Computed values

PBEsol+DMFT gives the (110) surface plane of Z phase (TaCrN) (8.5 Å thin film) a computed band gap of 0.00 eV.

GW (G0W0 from r2SCAN) gives rhombohedral La2Cu2SO3 (R-3m) a computed band gap of 2.94 eV.

r2SCAN+rVV10 predicts that the (100) surface of BaNi2Ga2 (I4/mmm) (8.3 Å film) has a computed band gap of 0.00 eV.

hybrid DFT (HSE06) predicts that the (101) surface plane of tetragonal intermetallic Ag2Zn2Sn (P4/mbm) (10.7 Å thin film) has a computed band gap of 0.00 eV.

hybrid DFT (HSE06) gives tetragonal intermetallic Pt3NiAl4 (P4/mmm) a computed band gap of 0.00 eV.

hybrid DFT (HSE06) predicts that the (100) surface plane of orthorhombic Fe2Co5Ge (iron cobalt germanide) (Pbam) (9.7 Å thin film) has a computed band gap of 0.00 eV.

hybrid DFT (HSE06) gives trigonal intermetallic MnCu3Al6 (P3m1) a computed band gap of 0.00 eV.

hybrid DFT (HSE06) gives the (110) surface plane of tetragonal intermetallic HfZrBi (I4mm) (5.3 Å thin film) a computed band gap of 0.00 eV.

HSE03 gives a (110)-oriented slab of cadmium(II) oxide (t ≈ 11 Å, outermost Cd atoms replaced with Zn) a computed band gap of 1.49 eV.

DFT-PBEsol predicts that the (010) surface plane of orthorhombic ruthenium monoboride (Immm) (9.8 Å thin film) has a computed band gap of 0.00 eV.

r2SCAN0 predicts that ZnCd3As4O14 (P1) has a computed band gap of 4.81 eV.

hybrid DFT (HSE06) gives rhombohedral intermetallic MoAl5 (R32) a computed band gap of 0.00 eV.

DFT (LDA) gives a sheet of TeO3 (C2/m) (3 layers) a computed band gap of 2.51 eV. Experimentally, bulk TeO3 (R-3c) has a band gap of 3.1 eV (reanalysis of a published diffuse reflectance spectrum).

DFT-PBEsol gives GdCoPb3 (Fmm2) a computed band gap of 0.00 eV.

PBEsol+DMFT gives NiAlCu3 (Cm) a computed band gap of 0.00 eV.

HSEsol gives the (11-20) surface plane of hexagonal TaFeGe (tantalum iron germanide) (P6_3mc) (8.1 Å thin film) a computed band gap of 0.00 eV.